DFT results

When tungsten tetraboride [Immm] is calculated with PBEsol, the lowest optical phonon at the zone centre (negative if imaginary) is 312.3 cm⁻¹.

We ran SevenNet-l3i5 (machine-learned potential) on HfSi3C2Ge2 [Pm] and found that its lowest optical phonon at the zone centre (negative if imaginary) is 57.57 cm⁻¹.

We ran CHGNet 0.3.0 (machine-learned potential) on InAg2Mg [Fm-3m] (constrained to the LiAg2In lattice) and found that its lowest optical phonon at the zone centre (negative if imaginary) is 83.32 cm⁻¹.

We ran PET-OMat-S (machine-learned potential) on Rh2Sr3S7 [I4/mmm] and found that its lowest optical phonon at the zone centre (negative if imaginary) is -127.9 cm⁻¹.

When ordered Zn0.5Hg0.5S [P-4m2] (uniaxially strained by +1.5% along [100]) is calculated with SevenNet-0 (machine-learned potential), the lowest optical phonon at the zone centre (negative if imaginary) is 51.61 cm⁻¹.

When Ti2EuCaO6 [I-42m] is calculated with MACE-MPA-0 (machine-learned potential), the lowest optical phonon at the zone centre (negative if imaginary) is -96.93 cm⁻¹.

When SrKCO3F [P-6m2] is calculated with r2SCAN, the lowest optical phonon at the zone centre (negative if imaginary) is 65.42 cm⁻¹, the mean electronic relative permittivity is 2.249, the long-wavelength refractive index (mean over directions) is 1.500 and the birefringence (extraordinary less ordinary index) is -0.108. In experiments on SrKCO3F (P-6m2), the size of the birefringence is 0.1049 (at 1064 nm, refractive indices measured at five wavelengths).

We ran PBE+D3 on ordered Mg0.25Hg0.25Zn0.5Te [P-4m2] (uniaxially strained by -2.25% along [100]) and found that its lowest optical phonon at the zone centre (negative if imaginary) is 10.64 cm⁻¹.